| compound | symmetry | experiment | theory | volume [Å³/atom] |
|---|---|---|---|---|
| boron nitride | No. 187 | BN (F-43m): volume 5.91 Å³/atom (diffraction) | DFT-r2SCAN | 9.3 |